DFT results

Experiment gives CdPtF6 (R-3) a volume of 13.82 Å³/atom (diffraction). PET-OMAD-S (machine-learned potential) gives CdPtF6 (R-3) an average volume per atom of 14.0 Å^3/atom.